Simulation summary

GaAl3N4 in P3m1, In_Ga center, 1 in 4 / mBJ / computed largest Eg near the Fermi energy: 3.766 eV / computed highest occupied to lowest unoccupied eigenvalue gap: 3.766 eV; vs experiment: Al0.75Ga0.25N (alloy, wurtzite, P63mc): band gap = 5.25 eV (film, 300 K, deep-UV photoluminescence)
ScInN2 in R-3m, neutral In-on-Sc antisite, under +1.6% of biaxial strain in the (0001) plane ({111} on the underlying cubic axes), 28-atom cell / PBE / computed largest Eg near the Fermi energy: 1.822 eV / computed highest occupied to lowest unoccupied eigenvalue gap: 1.822 eV
Hf3SnS8 in P-3m1 / HSE06@PBE / computed largest Eg near the Fermi energy: 1.747 eV / computed highest occupied to lowest unoccupied eigenvalue gap: 1.747 eV
MgZnO2 in P3m1, N_O center (next to 3 Mg and 1 Zn), 1 in 16 / HSE06 / computed largest Eg near the Fermi energy: 2.137 eV / computed highest occupied to lowest unoccupied eigenvalue gap: 0.000 eV / net spin magnetisation per cell: 1 μB / maximum local spin moment: 0.564 μB; vs experiment: Mg0.5Zn0.5O (alloy): band gap = 4.5 eV (film, metastable solid solution)
SiGeC2 in P-4m2, neutral C vacancy (next to 4 Ge), 32-atom cell / HSE06 / computed largest Eg near the Fermi energy: 1.473 eV / computed highest occupied to lowest unoccupied eigenvalue gap: 0.000 eV
Sc6InAlN8 in Pmmm / PBE0 / computed largest Eg near the Fermi energy: 2.346 eV / computed highest occupied to lowest unoccupied eigenvalue gap: 2.346 eV
InGaSSe in P-6m2, neutral Ga-on-In antisite, 32-atom cell / HSE06 / computed largest Eg near the Fermi energy: 1.551 eV / computed highest occupied to lowest unoccupied eigenvalue gap: 1.551 eV
BiSb5Se3Te6 in P1, Cd_Sb center (site 5 of 5), 1 in 10 / TPSS / computed largest Eg near the Fermi energy: 0.329 eV / computed highest occupied to lowest unoccupied eigenvalue gap: 0.000 eV
SnC in R3m / HSE06 / computed largest Eg near the Fermi energy: 1.492 eV / computed highest occupied to lowest unoccupied eigenvalue gap: 1.492 eV
Li2ZnSnSe4 in I-4 / r²SCAN / computed largest Eg near the Fermi energy: 1.873 eV / computed highest occupied to lowest unoccupied eigenvalue gap: 1.873 eV; vs experiment: Li2ZnSnSe4 (monoclinic, Pc): band gap = 1.87 eV
Mg2InAl3O8 in Cm, neutral Vac_O center (site 7 of 8), 56-atom cell / HSE06+D3(BJ)-ATM / computed largest Eg near the Fermi energy: 2.787 eV / computed highest occupied to lowest unoccupied eigenvalue gap: 2.787 eV
Ge3Si3N8 in Pm, neutral Ge vacancy (site 1 of 3), 28-atom cell / PBE / computed largest Eg near the Fermi energy: 2.189 eV / computed highest occupied to lowest unoccupied eigenvalue gap: 0.000 eV
Se in P3_121 / PBE+D3(BJ) / computed largest Eg near the Fermi energy: 0.417 eV / computed highest occupied to lowest unoccupied eigenvalue gap: 0.417 eV; vs experiment: band gap = 1.8 eV (0 K)
InGaPAs in P3m1 / PBE0@PBE / computed largest Eg near the Fermi energy: 1.553 eV / computed highest occupied to lowest unoccupied eigenvalue gap: 1.553 eV
parascandolaite (KMgF3), Ag_K center, 1 in 7 / HSE06@PBE / computed largest Eg near the Fermi energy: 6.585 eV / computed highest occupied to lowest unoccupied eigenvalue gap: 6.585 eV
CsKAgGaF6 in F-43m / HSE06@PBE / computed largest Eg near the Fermi energy: 4.376 eV / computed highest occupied to lowest unoccupied eigenvalue gap: 4.376 eV
zinc-blende GaP in F-43m / SCAN / computed largest Eg near the Fermi energy: 1.853 eV / computed highest occupied to lowest unoccupied eigenvalue gap: 1.853 eV; vs experiment: band gap = 2.2 eV
SnGe3Se2Te2 in Pm, neutral Li interstitial, 32-atom cell / r²SCAN+rVV10 / computed largest Eg near the Fermi energy: 0.479 eV / computed highest occupied to lowest unoccupied eigenvalue gap: 0.000 eV
Cd8S4Se3Te in Pm, neutral Te_Cd center (site 3 of 8), 32-atom cell / r²SCAN / computed largest Eg near the Fermi energy: 0.464 eV / computed highest occupied to lowest unoccupied eigenvalue gap: 0.464 eV
GaIn2P2As in P3m1 / LDA / computed largest Eg near the Fermi energy: 0.379 eV / computed highest occupied to lowest unoccupied eigenvalue gap: 0.379 eV
Ge5SiN8 in F-43m / revPBE+D3(BJ) / computed largest Eg near the Fermi energy: 2.000 eV / computed highest occupied to lowest unoccupied eigenvalue gap: 2.000 eV
Ta2O5 in Cmmm / PW91 / computed largest Eg near the Fermi energy: 2.008 eV / computed highest occupied to lowest unoccupied eigenvalue gap: 2.008 eV; vs experiment: Ta2O5 (phase not stated): band gap = 4.0 eV (approximate)
Ga3AlP4 in P-4m2 / r²SCAN / computed largest Eg near the Fermi energy: 1.879 eV / computed highest occupied to lowest unoccupied eigenvalue gap: 1.879 eV
ZnGa2O4 spinel / HSE06@PBE / computed largest Eg near the Fermi energy: 4.019 eV / computed highest occupied to lowest unoccupied eigenvalue gap: 4.019 eV